{"compound": "cubic PbHfO3", "system": "Pmmm initial structure", "method": "HSE06", "theoretical VBM–CBM gap [eV]": 3.50, "experiment": "PbHfO3 (perovskite, Pbam): band gap 3.4 eV (optical measurement)"}
{"compound": "rhombohedral CrTiCN", "space_group": "R3m, #160", "method": "revPBE", "remark": "not the ground state", "theoretical VBM–CBM gap [eV]": 0.00}
{"compound": "rutile GeO2", "method": "HSE06", "theoretical VBM–CBM gap [eV]": 3.08, "experiment": "band gap 4.68 eV (rutile, 10 K, optical absorption)"}
{"compound": "ZnSiN2", "space_group": "P3m1", "system": "+1.6% uniaxial strain along [1-100]", "method": "GW (G0W0@PBE)", "theoretical VBM–CBM gap [eV]": 1.60}
{"compound": "rhombohedral PbSb2S2Te2", "space_group": "R-3m, #166", "method": "LDA", "theoretical VBM–CBM gap [eV]": 0.00}
{"compound": "trigonal WReSTe3", "space_group": "P3m1, #156", "method": "optB88-vdW", "theoretical VBM–CBM gap [eV]": 0.00}
{"compound": "orthorhombic Ga2BP3", "space_group": "Imm2, #44", "system": "under 5 GPa pressure", "method": "PBE0@PBE", "theoretical VBM–CBM gap [eV]": 2.14}
{"compound": "trigonal WMo3Se4Te4", "space_group": "P3m1, #156", "method": "LDA", "theoretical VBM–CBM gap [eV]": 0.39}
{"compound": "InP", "method": "HSEsol", "theoretical VBM–CBM gap [eV]": 1.38, "experiment": "band gap 1.35 eV (300 K)"}
{"compound": "C54-TiSi2", "system": "uniaxially strained by +2% along [001]", "method": "MS2", "theoretical VBM–CBM gap [eV]": 0.00, "experiment": "unstrained TiSi2 (face-centred orthorhombic, Fddd): band gap 0 eV (a metal, no gap)"}
{"compound": "Zn3S2Se", "space_group": "C222", "method": "PBE+D3(BJ)", "theoretical VBM–CBM gap [eV]": 1.18}
{"compound": "monoclinic Zr2SSe3", "space_group": "C2, #5", "method": "PBEsol", "theoretical VBM–CBM gap [eV]": 1.39}